compound & symmetry & system & method & remark & result & experiment \\
\hline
In$_2$S$_2$Te & R3m & [0001] axis strained uniaxially by -0.75% & r2SCAN+D3(BJ) & - & density of states N(E) averaged over approximately E$_F$ ± 0.2 eV 0.229 states/eV per atom; strain energy per atom 0.131 meV atom⁻¹; uniaxial stress σ (positive in tension) -0.248 GPa & - \\
Ag2UF8 & I4/mmm & - & LAK & doubtful: it includes the strain energy of another functional's geometry & ΔH$_f$ -2.8 eV atom⁻¹ & - \\
vanadium monotelluride (VTe) & Cmcm & - & LDA & - & maximum spin magnetic moment on a single atom 1.707 μB & - \\
Cu2NiSn & P4/mmm & -3% uniaxial strain along [110] & rMS-RPBEl & - & V/N 13 Å^3/atom & unstrained Cu2NiSn (Fm-3m): volume 13.26 Å³/atom (diffraction) \\